compound & symmetry & case & experimental value & method & remark & result \\
\hline
monoclinic GaAgSe$_2$O$_8$ & C2/m, no. 12 & - & - & MACE-MPA-0 (machine-learned potential) & - & lowest optical phonon at the zone centre (negative if imaginary) 29.43 cm⁻¹ \\
monoclinic Rb$_3$I$_2$ClF$_6$ & C2/m, no. 12 & - & - & DFT-PBEsol & - & mean distance from Cl to its 2 nearest neighbours 1.877 Å; mean distance from I to its 2 nearest neighbours 2.106 Å \\
rhombohedral AlSc$_2$Rb$_3$Sb$_3$H$_3$ & R3, no. 146 & - & - & r2SCAN+D3(BJ)-ATM & - & energy of formation -0.55 eV/atom \\
hexagonal TiHf$_2$S$_3$ & P$\bar{6}$2c, no. 190 & - & - & PET-OMAD-S (machine-learned potential) & - & shear modulus (Hill average) 102.2 GPa; Young's modulus (Hill average) 250.0 GPa; highest zone-centre vibration of the computed cell 381.7 cm⁻¹; energy of mixing from TiS and HfS in the P-6m2 structure 21.75 meV/atom; Poisson's ratio (Hill average) 0.223; longitudinal speed of sound in a polycrystal 5.748 km/s \\
MgPb3S4 & C2/m & - & - & DFT-PBEsol & doubtful & mean electronic relative permittivity 12.53; long-wavelength refractive index (mean over directions) 3.540 \\
RbZnP & P63/mmc & - & - & DFT-PBEsol & - & volume 25.5 Å³/atom \\
orthorhombic NbTiSi$_2$ & Immm, no. 71 & - & - & DFT-PBEsol & - & lowest optical phonon at the zone centre (negative if imaginary) 71.46 cm⁻¹ \\
Pt3Au6Zn2Hg & Cmm2 & - & - & DFT-PBEsol & - & bulk modulus 174 GPa \\
hexagonal GaBNAs & P$\bar{6}$m2, no. 187 & -2% (0001) biaxial strain & - & DFT (LDA) & - & calculated band gap 0.24 eV \\
tetragonal RhCa$_2$ & I4/mmm, no. 139 & - & - & DFT-PBEsol & - & lowest optical phonon at the zone centre (negative if imaginary) 104.5 cm⁻¹; resistivity from phonons at 300 K (in the basal plane) 5.540 μΩ cm; resistivity from phonons at 300 K (along c) 5.419 μΩ cm; electron-phonon coupling constant λ 0.113; electrons' mean free path at 300 K 27.15 nm \\
tetragonal MnPt & P4/mmm, no. 123 & uniaxial ε_[001] = +1.6%, ε$_⊥$ = 0 & - & DFT-r2SCAN & - & energy relative to the unstrained cell 2.920 meV/atom; uniaxial stress, positive in tension 3.916 GPa \\
Ni4NbV3 & I4/mmm & - & - & DFT-r2SCAN & - & density 8.158 g/cm³; mean distance to the nearest neighbour 2.555 Å; lattice constant a 5.109 Å; lattice constant c 7.494 Å; mean distance from the Ni site to its 12 nearest neighbours 2.586 Å \\
hexagonal TlIn$_2$RbSe$_4$ & P$\bar{6}$m2, no. 187 & - & - & PBEsol+SOC & doubtful: it includes the strain energy of another functional's geometry & energy of formation -0.64 eV/atom \\
ZnSiF6 & Fm-3m & - & - & DFT-HSE06 & - & energy of formation -3.00 eV/atom \\
LiHg2TlSe2S2 & C2 & - & - & DFT-PBEsol & doubtful: the gap is so narrow that the bands may be inverted & mean electron mass 0.04 m_e \\
beta-BeO & - & at 2.5 gigapascals & BeO (P42/mnm) at ambient pressure: volume = 6.97 Å³/atom (diffraction) & PET-OMat-S (machine-learned potential) & - & volume 7.2 Å³/atom \\